Calculated properties

Within PET-OMat-S (machine-learned potential), CrW3 (Fm-3m) is found to have a volume of 15.1 Å³ per atom.
Within PET-MAD-S 1.6 (machine-learned potential), BrCdS2Sb (C2/m) is found to have a volume of 25.3 Å³ per atom. Measurements on BrCdS2Sb (C2/m) find a volume of 24.56 Å³/atom (293 K, diffraction).
Within PBEsol, W (Pm-3n) is found to have a volume of 16.0 Å³ per atom. In the lab, it shows a volume of 16.42 Å³/atom (diffraction).
Li2NbBiO6 (R-3) was studied in MACE-MPA-0 (machine-learned potential), where its volume equals 11.9 Å³ per atom.